DFT results

| Formula | Symmetry | Case | Functional | Remark | Result | expt. |
|---|---|---|---|---|---|---|
| CoPtSi2 | Pm | at 3 GPa | r2SCAN meta-GGA | - | density of states within about 0.4 eV of the Fermi energy 0.204 states/eV per atom | - |
| Hf3Mo2WC3N3 | P31m | +1% biaxial strain in the (0001) plane | DFT (PBEsol) | - | mean atomic volume 11.1 Å³/atom | - |
| ZnSe | - | - | RPBE+D3 | - | mean atomic volume 22.8 Å³/atom | volume 22.76 Å³/atom (diffraction) |
| Mg2SnGeN4 | Pc | +2% uniaxial strain along [001], other dimensions held | DFT (PBE) | - | CBM effective mass 0.20 m_e | - |
| Sn4S3Se2Te3 | Pm | - | vdW-DF2 | doubtful: it includes the strain energy of another functional's geometry | enthalpy of formation -0.13 eV/atom | - |
| BaSrZr2O6 | Pmm2 | -2% uniaxial strain along [100] | DFT (PBEsol) | - | lattice constant a 4.073 Å; cell length b 8.334 Å; c-axis length 4.202 Å; theoretical density 5.861 g/cm³; average nearest-neighbor distance 2.193 Å; minimum first-shell coordination distance d_min of Sr 2.687 Å | - |
| YAg | Pm-3m | - | DFT (PBE) | - | bulk elastic modulus 67 GPa | bulk modulus 70.1 GPa (single crystal, from measured single-crystal elastic constants) |
| HfTa2TiSi4 | Pmm2 | - | DFT (PBE) | - | enthalpy of formation -0.34 eV/atom | - |
| FePdPt2 | Pmmm | - | DFT (PBEsol) | - | longest center-to-vertex distance in the Pt coordination polyhedron 2.723 Å | - |
| LiNbS2 | P3m1 | - | DFT (PBEsol) | - | density of states within about 0.4 eV of the Fermi energy 0.335 states/eV per atom; relative energy E_rel (reference: P63/mmc ordering) 222.1 meV per atom | - |
| TaWReP3 | Cm | - | PET-OMAD-S (machine-learned potential) | - | bulk elastic modulus 233 GPa | - |
| InB2AlP4 | Amm2 | +2% uniaxial strain along [001] | DFT (PBEsol) | doubtful: the gap is so narrow that the bands may be crossed or inverted | computed bandgap 0.14 eV | - |
| Ga3AlAs3Sb | Cm | -0.8% uniaxial strain along [001] | GFN1-xTB (tight binding) | - | mean atomic volume 24.5 Å³/atom | - |
| fluorite-type NiSi2 | - | +2% biaxial strain in the (001) plane | DFT (PBEsol) | - | density of states within about 0.2 eV of the Fermi energy 0.296 states/eV per atom; Fermi-surface average of vF 6.625 10⁵ m/s; strain energy per atom 4.219 meV per atom; average of the two in-plane principal stresses (tension taken as positive) 2.958 GPa | - |
| GeSi5 | P3m1 | +2% uniaxial strain along [0001], other dimensions held | GFN1-xTB (tight binding) | - | hole conductivity effective mass (directional harmonic mean) 0.287 m_e; strain energy per atom 4.173 meV per atom; applied uniaxial stress (σ > 0 for tension) 2.938 GPa | - |
| Ni3Ag2CuSn2 | Pmm2 | - | r2SCAN meta-GGA | - | lattice constant a 4.172 Å; cell length b 4.228 Å; c-axis length 6.701 Å; theoretical density 9.734 g/cm³; average nearest-neighbor distance 2.607 Å; minimum first-shell coordination distance d_min of Ag 2.703 Å | - |
| ordered Mg0.5Zn0.5O | P4/mmm | +3% biaxial strain in the (001) plane, other dimensions held | DFT (PBEsol) | - | lowest zone-center optical phonon frequency (negative if imaginary) 150.7 cm^-1; ε∞ (isotropic average) 4.463; static refractive index n(0) averaged over directions 2.112; optical birefringence (extraordinary minus ordinary) -0.012 | - |
| PtCoNi2Si8 | P4mm | - | PET-OMat-S (machine-learned potential) | - | mean atomic volume 13.9 Å³/atom | - |
| TaMoS4 | - | two-dimensional crystal, +4.5% biaxial strain in its plane | PET-OMat-S (machine-learned potential) | - | strain energy per atom 52.99 meV per atom; avg. in-plane σ2D (tension > 0) 5.825 N/m | - |
| ordered VSe0.5S0.5 | C2/m | -1.5% uniaxial strain along [010] | PET-MAD-S 1.6 (machine-learned potential) | - | mean atomic volume 14.4 Å³/atom | - |
| HfSn3S8 | C2/m | +1.5% biaxial strain in the (100) plane | r2SCAN+D3(BJ) | - | lattice constant a 13.33 Å; cell length b 3.700 Å; c-axis length 12.88 Å; theoretical density 4.690 g/cm³; average nearest-neighbor distance 2.568 Å; minimum first-shell coordination distance d_min of S 2.553 Å | - |
| ordered AlP0.25Sb0.75 | Cm | - | PET-OMAD-S (machine-learned potential) | - | enthalpy of formation -0.18 eV/atom | - |
| Gd3Co2Ni7 | R-3m | - | PBE+U | - | mean atomic volume 14.7 Å³/atom | - |
| monoclinic Na2CO3 | - | +1% uniaxial strain along [001] | DFT (PBEsol) | - | strain energy per atom 0.081 meV per atom; applied uniaxial stress (σ > 0 for tension) 0.477 GPa | - |